Q: What does BKS (force field) give for alpha-quartz SiO2 (P3221) (at 4.5 GPa)?
A: The volume is 11.6 Å³/atom.
Experiment gives SiO2 (P3121) at ambient pressure a volume of 12.62 Å³/atom (diffraction).

Task: estimate the MACE-MPA-0 (machine-learned potential) result for InGaN2 (R-3m) (at 4 GPa).
Answer: volume 11.1 Å³/atom

Q: What does PET-OMat-S (machine-learned potential) give for L10 NiPd (P4/mmm)?
A: The volume is 13.2 Å³/atom.

Q: What does r2SCAN give for a sheet of WMoS2Te2 (remark: doubtful)?
A: The ionisation energy is 4.46 eV.